First-principles data

DD-RSH-CAM with spin-orbit coupling run on mercury scandium fluoride (HgSc2F6) [Fd-3m] finished: calculated band gap = 6.56 eV
HSE06+D3 run on MoO2 (molybdenum(IV) oxide) [P63/mmc] finished: calculated band gap = 1.19 eV
HSE06 run on SiO2 (silicon dioxide) [P2/c] finished: calculated band gap = 7.58 eV [lab value: SiO2 (phase not stated): band gap 8.95 eV]
r2SCAN+U run on iron aluminum molybdenum oxide (FeAl8Mo7O24) [Cm] finished: calculated band gap = 1.19 eV
HSE06 run on Mg2TeSe [Pmmn] finished: calculated band gap = 1.88 eV
TASK run on Be5Ge2Si3N10 [C222] finished: calculated band gap = 4.54 eV
HSE06 with spin-orbit coupling run on PdS2 [C2/c] finished: calculated band gap = 1.09 eV [lab value: PdS2 (Pbca): band gap 0.7 eV]
HSE06 run on barium niobium vanadium oxide (Ba3Nb2VO9) [P-3m1] finished: calculated band gap = 0.54 eV